formula & space group & method & enthalpy of formation [eV per atom] & lab value \\
\hline
zirconium trisulphide & P2$_{1}$/m & PBE+D3 & -1.30 & formation enthalpy -619.8 kJ/mol (powder, assessed value from Chemical Thermodynamics of Zirconium) \\
orthorhombic zinc silicon nitride & - & B3LYP & -0.82 & - \\
α-magnesium dihydride & - & AM05 & -0.13 & formation enthalpy -75.3 kJ/mol (rutile) \\
alpha-quartz germanium(IV) oxide & - & revPBE & -1.47 & formation enthalpy -537.6 kJ/mol, or -1.857 eV/atom (hexagonal) \\
inverse spinel magnesium thioindate & Imma & RPBE & -0.77 & - \\
NaScSe2O6 & Pnma & vdW-DF-cx & -1.79 & - \\
perovskite terbium scandate & - & B3LYP & -3.88 & - \\
Au2HfAl & Fm-3m & vdW-DF-cx & -0.54 & - \\
α-manganous sulfate & - & PBE0 & -1.73 & formation enthalpy -1064 kJ/mol (298 K) \\
YAu$_{2}$ & I4/mmm & r²SCAN, corrected for spin-orbit coupling & -0.93 & formation enthalpy -253.8 kJ/mol (high-temperature direct synthesis calorimetry) \\
Bi$_{2}$I$_{4}$O$_{13}$ & P2$_{1}$2$_{1}$2$_{1}$ & revPBE+D3 & -0.57 & - \\
1T-TiS2 & P-3m1 & PET-OMATPES (a learned potential that was trained on r²SCAN), at its own relaxed structure and not DFT's & -1.49 & formation enthalpy -407.1 kJ/mol (hexagonal, 298 K) \\